First-principles data

Task: estimate the PBE+D3(BJ) result for NSc3Se3 (space group P-62m, no. 189).
Answer: density of states within about 0.4 eV of the Fermi energy 0.090 states/eV per atom

Task: estimate the MS2 result for a (0001)-oriented surface of α-quartz O2Si (9.1 Å slab).
Answer: ionization potential (IP) 8.51 eV
In experiments on O2Si (amorphous), the ionisation energy is 9.4 eV.

Q: What does PET-OMat-S+D3(BJ) (machine-learned potential) give for KNaH2S2 (space group Pm)?
A: The volume is 19.5 Å³ per atom.

Q: What does MACE-MPA-0 (machine-learned potential) give for Zr_W (site 3 of 4) in ordered W0.875Mo0.125 (space group C2/m, no. 12) (1-in-21 replacement)?
A: The substitution energy is -0.02 eV.

Task: estimate the DFT-LDA result for a (0001)-oriented surface of hcp Mg (space group P6_3/mmc, no. 194) (12.8 Å slab).
Answer: workfunction 3.84 eV
When the (0001) surface of Mg (P63/mmc) is measured, the work function is 3.86 eV (hcp, (0001) face).

Q: What does r²SCAN give for B_C (next to 4 Hf, 1 Nb and 1 Ta) in C3HfNbTa (space group I4mm, no. 107) (x_B = 16.7%)?
A: The density of states within about 0.4 eV of the Fermi energy is 0.295 states/eV per atom.

Task: estimate the PET-OMat-S (machine-learned potential) result for neutral V_Al in Al12Nb (space group Im-3, no. 204) (26-atom cell, Al-rich growth conditions).
Answer: ΔEf 1.47 eV

Q: What does HSE06@PBE give for a (11-20)-oriented surface of wurtzite TeZn (4.3 Å slab)?
A: The calculated energy gap is 3.57 eV.
Experiment gives TeZn (P63mc) an optical gap of 3.13 eV (nanostructure, 1.5 nm, (11-20) face, UV-Vis absorption).

Task: estimate the HSE result for a nanosheet of Sb2Te3 (space group R-3m, no. 166) (3 monolayers).
Answer: calculated energy gap 0.42 eV
In the lab, bulk Sb2Te3 (layered quintuple-layer structure, R-3m) shows a band gap of 0.2 eV (scanning tunneling spectroscopy).

Task: estimate the GGA-PBEsol result for the (100) surface of HfO2 (space group P42/nmc) (3.6 Å film) (remark: doubtful: it includes the strain energy of another functional's geometry).
Answer: surface formation energy 1.02 J/m²

Q: What does PET-OMat-S (machine-learned potential) give for Co3NiSi2 (space group P2_1/m, no. 11)?
A: The volume is 10.7 Å³ per atom.

Task: estimate the AM05 result for Sn_Si in Si2Tc2Th (space group I4/mmm, no. 139) (+1.6% biaxial strain in the (001) plane (indexed on the ordered cell), 1 in 10).
Answer: density of states within about 0.4 eV of the Fermi energy 0.889 states/eV per atom